Computed values

trigonal Co3Al intermetallic (P-3m1) by DFT-PBE (remark: not the ground state) -> calculated band-gap energy 0.00 eV
orthorhombic Al2PAs (Pmn21), (001) in-plane biaxial strain of +0.8% by SCAN -> calculated band-gap energy 1.97 eV
monoclinic Ta6CN5 (P2/m) by DFT-PBE -> calculated band-gap energy 0.00 eV
trigonal PbMgSeTe (P3m1) by DFT (LDA) -> calculated band-gap energy 0.71 eV
monoclinic Al2Ga2SiO8 (C2/m), ε_[100] = -0.8%, uniaxial by DFT-PBEsol -> calculated band-gap energy 3.39 eV
tetragonal titanium diselenide (P42/nmc), at p = 4 GPa by GFN1-xTB (tight binding) (remark: doubtful) -> calculated band-gap energy 0.00 eV; vs measured: TiSe2 (1T, normal state (1x1x1), P-3m1) at ambient pressure: band gap 0.07 eV (300 K, earlier equilibrium experiments)
beta-sodium disulfide (P63/mmc), (0001)-plane biaxial strain: +3%, cell clamped out of plane by HSE06@PBE -> calculated band-gap energy 2.37 eV
orthorhombic hafnium tin oxide (HfSnO4) (Cmmm), (001) in-plane biaxial strain of -1.5% by HSE06@PBE -> calculated band-gap energy 4.31 eV